crystal & space group & case & theory & result & experiment \\
\hline
orthorhombic Na$_2$LiAg$_2$F$_5$ & Imm2 & at 3 GPa & PBE & unit-cell edge length a 3.149 Å; length of lattice vector b 4.751 Å; unit-cell edge length c 17.07 Å; theoretical density 4.729 g/cc; nearest-neighbor distance averaged over all atoms 2.242 Å; distance from fluorine to the closest atom in its first coordination shell 2.004 Å & - \\
epsilon-Ag$_3$Sn & - & +1.5% (010) biaxial strain & PBEsol & unit-cell edge length a 4.858 Å; length of lattice vector b 5.843 Å; unit-cell edge length c 5.201 Å; theoretical density 9.950 g/cc; nearest-neighbor distance averaged over all atoms 2.916 Å; distance from tin to the closest atom in its first coordination shell 2.922 Å & Ag3Sn (Pmmn): a = 4.78, b = 5.968, c = 5.184 Å (diffraction, on the paper's own axes); unstrained Ag3Sn (Cu3Ti type (oP8), Pmmn): density 9.93 g/cm³ \\
21R-SiC & R3m & +1.5% uniaxial strain parallel to [0001] & PBEsol & unit-cell edge length a 3.077 Å; unit-cell edge length c 53.69 Å; theoretical density 3.177 g/cc; nearest-neighbor distance averaged over all atoms 1.890 Å; distance from silicon to the closest atom in its first coordination shell 1.889 Å; largest Si–ligand distance in the first coordination shell 1.915 Å & unstrained SiC (21R, R3m): a = 3.073, c = 52.78 Å; unstrained SiC (6H, P63mc): density 3.21 g/cm³ (calculated from cell, X-ray) \\
rhombohedral Mg$_2$TiGeO$_6$ & R3 & -0.5% (0001) biaxial strain & PBE & unit-cell edge length a 5.037 Å; unit-cell edge length c 13.96 Å; theoretical density 4.304 g/cc; nearest-neighbor distance averaged over all atoms 1.913 Å; distance from magnesium to the closest atom in its first coordination shell 2.045 Å; largest Mg–ligand distance in the first coordination shell 2.191 Å & - \\